Simulation summary

Crystal & Space group & System & Method & Volume [Å³/atom] & experiment \\
\hline
ordered W$_{0.5}$Mo$_{0.5}$S$_{2}$ & P$\bar{6}$m2, No. 187 & +2% (0001) biaxial strain & PET-OMat-S+D3(BJ) (machine-learned potential) & 18.1 & - \\
AlTiGeN & P-6m2 & -2% biaxial strain in the (0001) plane & rev-vdW-DF2 & 15.9 & - \\
zirconium tantalum niobium nitride ZrTaNb$_{4}$N$_{6}$ & C2/m, No. 12 & - & PET-OMat-S (machine-learned potential) & 11.2 & - \\
wurtzite indium(III) arsenide & - & -0.5% (11$\bar{2}$0) biaxial strain & DFT-LDA & 27.5 & unstrained InAs (F-43m): volume = 27.79 Å³/atom (diffraction) \\
ordered Hg$_{0.5}$Zn$_{0.5}$Te & P$\bar{4}$m2, No. 115 & -3% uniaxial strain parallel to [001] & PET-OMat-S (machine-learned potential) & 32.8 & - \\
lithium zinc phosphate & I$\bar{4}$, No. 82 & - & PET-OMat-S (machine-learned potential) & 12.3 & LiZnPO4 (Cc): volume = 12.02 Å³/atom (diffraction) \\
Ni-Cu compound NiCu$_{3}$ & R$\bar{3}$m, No. 166 & +1% (0001) biaxial strain & DFT (PBEsol) & 11.2 & - \\
Li$_{8}$SiGeO$_{8}$ & Amm2, No. 38 & -0.8% uniaxial strain parallel to [010] & DFT (PBEsol) & 9.2 & - \\